Calculated properties

Compound; Symmetry; Case; Theory; Remark; Result; observed
the reaction CH2OH* → CHOH* + H* on Ir(211); -; -; rev-vdW-DF2; not checked against measurements; ΔrE for separately adsorbed species -0.55 eV; -
gas-phase dissociation IrH(chd) → IrH + chd; -; chd: 1,3-cyclohexadiene; ωB97M-V//ωB97X-D3(BJ); not checked against measurements; bond dissociation energy D_0 2.87 eV; -
homogeneous gas-phase protolytic reaction between Rh(CH2CHCH2)(CO)2 and CH3OH producing Rh(CH3O)(CO)2 and CH3CHCH2; -; -; ωB97X-D3(BJ); -; "reaction entropy ΔSr (298 K, 1 bar) 36.8 J/(mol K); ZPE correction to ΔH_rxn -2.5 kJ/mol"; -
Mo(110) (clean surface); -; C atom (bonded to 2 O and C, and to Mo of the surface) of intact adsorbed acetic acid, coverage 0.89 per nm²; RPBE ΔSCF on r2SCAN+rVV10 geometries; not checked against measurements; C 1s CLS (reference: C bonded to 2 O and C in AcOH gas, adsorbate-free surface WF added) -3.97 eV; -
amorphous InGaZnO4 of low density (5.53 g/cm³); -; "O atom (bonded to 3 In and 1 Zn; 2.92 Å from the defect) at interstitial H (charge -1; as H on metal; nearest metals In at 1.8 Å, In at 2.1 Å, Zn at 2.9 Å, In at 3.4 Å and In at 3.5 Å)"; LAK on r2SCAN geometries; "such values missed their lab check; a learned potential made the glass; usually not the lowest form at this charge"; NQCC C_Q for ¹⁷O 0.98 MHz; -
Heusler GaNi2Sc; -; -; DFT-PBEsol; -; a-axis length 5.9588 Å; a = 6.025 Å (diffraction)
Si0.5Ge0.5(100)-(2×1) with the dangling bond of every dimer atom saturated by one H; -; "N atom (in C9H24HfN3; bonded to 2 C and Hf; one of 3 alike) of the adsorbed product of the step Si-H* + Hf(NEtMe)4 → Si-Hf(NEtMe)3* + HNEtMe, coverage 0.82 per nm²"; r2SCAN+rVV10; "one random arrangement of the alloy; the product may have lower forms"; "N–C bond length 1.45 Å; N–Hf bond length 2.00 Å; perpendicular height above the outermost heavy atom of the adsorbate-free substrate 3.0 Å"; -
ScRuP; P-62m; r2SCAN structure; r2SCAN + spin-orbit coupling + Boltzmann transport with a constant mean free path; "the same calculation in r2SCAN missed its lab check; so anisotropic that a polycrystal's value can lie far from the mean"; apparent Hall density at T = 295 K based on the magnitude of the average RH 0.395 ×10²² cm⁻³; -
O4SiZr; I41/amd; F_i diffusion, path: the lowest for long-range travel along one line, charge -1; DFT-r2SCAN; "a rival form or path lies close; not checked against measurements"; "migration energy Em at ΔV/V0 = -1.5% (hydrostatic) 0.129 eV; migration energy Em at ΔV/V0 = +1.5% (hydrostatic) 0.140 eV; diffusion barrier at -2% equibiaxial strain in the (001) plane 0.046 eV; diffusion barrier at +2% equibiaxial strain in the (001) plane 0.242 eV; diffusion barrier for the most favourable orientation under uniaxial [100] loading, strain -1% 0.106 eV; diffusion barrier for the most favourable orientation under uniaxial [100] loading, strain +1% 0.154 eV"; -
alpha-quartz O2Si; P3221; (Al_Si–F_O) defect complex, charge -1, spin 1/2, about C1 symmetry, nucleus: O with 2 Si at 1.61 to 1.65 Å, 1.65 Å from the atom with the most spin; DFT-HSE06; this charge is never the stable one; spin-up minus spin-down p occupation in the atom's PAW sphere 0.075 electrons; -
bare C54-TiSi2(001); -; N atom (bonded to 3 C, and to Ti of the surface) of intact adsorbed NMe3, coverage 0.64 per nm²; r2SCAN ΔSCF on r2SCAN+rVV10 geometries; "its lab check passed, but had no case like this; the thin slab distorts; the surface is metastable, as it has a lower form"; N 1s binding energy (referenced to the Fermi level, calibrated to one measured line) 400.77 eV; -
Mo/Si-terminated tetragonal MoSi2(110) surface with an adsorbed NH3 layer; -; 1.25 nm² cell; RPBE//rev-vdW-DF2; "not checked against measurements; the program warned about an electronic state"; average binding energy per adsorbate at 5.6 per nm², with negative meaning bound -0.38 eV; -
SiY; Cmcm; Y–Si vacancy pair; DFT-r2SCAN; "this method missed its lab check on diffusion in compounds; uses lower magnetic states in which it wasn't relaxed"; effective defect formation energy in the stoichiometric compound at 300 °C 3.45 eV; -
HfCp(NMe2)3 adsorbed on Si(100)-(2×1), with one H on each dimer atom; -; coverage 0.85 per nm², intact; rev-vdW-DF2//r2SCAN+rVV10; not checked against measurements; E_ads (negative for stable adsorption) -0.62 eV; -
aqueous species Ru(CH3O3S)(H2O)5²⁺; -; "octahedral, doublet, ligand bound by 1 sulfuryl O; ligand, in any protonation state: methanesulfonate"; ωB97M-V/SMD//B3LYP-D4 with no outer waters; -; "IAO charge on Ru 1.42 e; intrinsic atomic orbital charge on the methanesulfonate ligand -0.58 e; mean IAO fragment charge per aquo ligand 0.23 e; most positive H atomic charge (IAO) 0.458 e; electron spin population at the ruthenium centre 0.91"; -
bare TiN(111), ending in Ti; -; "surface Ti atom (bonded to 3 N; level with the surface's top heavy atom; one of 12 alike)"; r2SCAN on r2SCAN+rVV10 geometries; -; "Ti Bader charge (ground state) 1.00 e; Bader atomic charge q(Ti) in the core-hole final state, hole charge counted 0.59 e"; -